Computed values

Formula, Symmetry, Case, measured, Method, Remark, Result
TiO2-II, Pbcn, -, TiO2 (P42/mnm): volume = 10.41 Å³/atom (diffraction), rigid-ion Morse (force field), -, mean atomic volume 10 Å³ per atom
YNbO4, Cmmm, -, "YNbO4 (C2/c): band gap = 4.1 eV (powder, absorption edge and luminescence excitation)", revPBE, -, calculated lowest direct band-gap energy E_dir 2.526 eV
Rb2SrSnBr6, P21/c, -, -, SevenNet-0 (machine-learned potential), -, G_VRH 6.03 GPa; modulus of elasticity (Hill average) 15.96 GPa
ordered PtS0.5Se1.5, P-1, -, -, PBE+D3(BJ), -, enthalpy of formation -0.4 eV/atom
TaWS4, P-3m1, (0001) plane strained biaxially by -2.4%, -, PBE+D3(BJ), -, density of states within about 0.4 eV of the Fermi energy 0.321 states/eV per atom; E_strained − E_unstrained 19.83 meV per atom; average in-plane stress (σxx + σyy)/2 (tensile > 0) -7.398 GPa
LiAsCr4O8, Imm2, -, -, HSE06, -, net spin moment 0.0 Bohr magnetons per atom
zinc blende HgSe, F-43m, (111) plane strained biaxially by +1.2%, unstrained HgSe (F-43m): volume = 27.98 Å³/atom (diffraction), Stillinger-Weber (force field), -, mean atomic volume 29 Å³ per atom
LaIr3, R-3m, +3% uniaxial strain along [1-100], -, r²SCAN, "doubtful: the cells may differ in a second way, such as a distortion that only some of them made, so their differences needn't come from the stated change", mean nearest-neighbour (NN) spacing 2.749 Å; shortest Ir–neighbor distance in the first coordination shell 2.609 Å; first-shell Ir bond distance (max.) 2.817 Å; mean lateral strain ε_lat -1.016 %